DFT results

At the GGA-PBEsol level, LaNiO2 (P4/mmm) (at 10 GPa) (remark: doubtful) shows a mean atomic volume of 12.0 A^3/atom.

At the HSE06 hybrid DFT level, Zr2VCo2Cu (C2/m, No. 12) shows a computed E_gap of 0.00 eV.

At the rSCAN level, RhSb3Se3S5 (Cm, No. 8) shows a DOS near EF (about ±0.4 eV) of 0.385 states/eV per atom.

According to N12, Ta2TiWCo8 (P-4m2, No. 115) (at 2 GPa) has a DOS near EF (about ±0.4 eV) of 1.595 states/eV per atom, a spin polarization P close to the Fermi level of -9.38 % and a highest spin moment of any atom of 0.339 Bohr magnetons.

At the r2SCANh level, B2 SrO (at 20 GPa) shows a mean atomic volume of 13.0 A^3/atom. When SrO (Fm-3m) at ambient pressure is measured, the volume is 17.18 Å³/atom (diffraction).

According to PET-OMat-S+D3(BJ) (machine-learned potential), H6InGaN2F6 (Cm, No. 8) (-1% biaxial strain in the (001) plane) has a mean atomic volume of 10.0 A^3/atom.

At the PET-MAD-S 1.6 (machine-learned potential) level, La3Li2Sn2 (Immm, No. 71) (-2.4% biaxial strain in the (001) plane) shows a mean atomic volume of 28.4 A^3/atom.

According to r2SCAN-L, SrCaMg2Ag4 (Pmm2, No. 25) has a computed E_gap of 0.00 eV.

At the HSE06 hybrid DFT level, Ti2AgAl3 (P63/mmc, No. 194) (remark: doubtful: it includes the strain energy of another functional's geometry) shows a heat of formation of -0.33 eV per atom.

According to GFN1-xTB (tight binding), CoNi3Si8 (Cmmm) (+1.5% biaxial strain in the (010) plane) has a strain energy per atom of 1.429 meV/atom and a mean in-plane stress σ∥ (positive = tensile) of 0.874 GPa.

At the r2SCAN meta-GGA level, Nb3GeO6 (P6322, No. 182) (-0.8% biaxial strain in the (0001) plane) shows an out-of-plane strain ε⊥ for the (0001) orientation of 0.274 %.

According to MACE-MPA-0 (machine-learned potential), TiNb5Ga2C2 (Amm2, No. 38) (on the lattice of Zr5TiGa2C2) has a bulk modulus K of 54 GPa.

According to r2SCAN+D3(BJ)-ATM, Nb3Sb2 (R-3m, No. 166) (at 2 GPa) has a mean atomic volume of 20.8 A^3/atom.

According to DFT-LDA, Pb3MgS4 (Cmmm, No. 65) has a median photon energy hν for optical transitions of 3.134 eV.

At the DFT-LDA level, Cu3N (Pm-3m) shows a computed E_gap of 0.00 eV. Experimentally, Cu3N (Pm-3m) has a band gap of 1.75 eV.

At the SevenNet-l3i5 (machine-learned potential) level, Cs2LiRhF6 (P-3m1, No. 164) shows a bulk modulus K of 20 GPa.

At the GGA-PBEsol level, Sr5PbS6 (P-31m, No. 162) shows a C13 of 28.73 GPa, a C33 of 114.1 GPa, a C44 of 32.98 GPa, a Poisson's ratio (Voigt–Reuss–Hill average) of 0.262, a longitudinal sound velocity vl (polycrystalline) of 4.629 km/s and a transverse sound velocity vt of the polycrystalline aggregate of 2.630 km/s.

According to HISS, MnFe2Co4Pt2 (P3m1, No. 156) (-1% biaxial strain in the (0001) plane) (remark: doubtful: the cells may be in different spin or electronic states, so their differences needn't come from the stated change) has a DOS near EF (about ±0.2 eV) of 0.270 states/eV per atom, a spin polarization P close to the Fermi level of -16.17 % and a highest spin moment of any atom of 3.770 Bohr magnetons.

At the GGA-PBEsol level, MoAlO2 (R-3m, No. 166) (at 4 GPa) shows a computed E_gap of 0.00 eV.

According to r2SCAN meta-GGA, Zr5Te4 (I4/m, No. 87) (+3% uniaxial strain along [100], other dimensions held) has an avg. NN distance rNN of 2.962 Å, a shortest bond length from Te to its first coordination sphere of 2.943 Å and a first-shell Te bond distance (max.) of 3.112 Å.

At the r2SCAN meta-GGA level, Y2AgCd (P4/mmm) (+3.6% biaxial strain in the (001) plane) shows a DOS near EF (about ±0.2 eV) of 0.716 states/eV per atom, a mean Fermi speed of 4.225 10⁵ m/s and a mean in-plane stress σ∥ (positive = tensile) of 3.186 GPa.

According to r2SCAN+rVV10, 2H-VTe2 (P63/mmc) has a mean atomic volume of 26.2 A^3/atom. Experimentally, VTe2 (C2/m) has a volume of 24.47 Å³/atom (diffraction).

At the HSE06 hybrid DFT level, Pt5Ga3 (Pbam, No. 55) (-1% uniaxial strain along [001]) shows a DOS near EF (about ±0.4 eV) of 0.227 states/eV per atom, a strain energy per atom of 0.656 meV/atom and a uniaxial stress (tension positive) of -1.464 GPa.

At the SevenNet-l3i5+D3(BJ) (machine-learned potential) level, Ba3Mg2Cu2As4 (P-3m1, No. 164) shows a bulk modulus K of 53 GPa.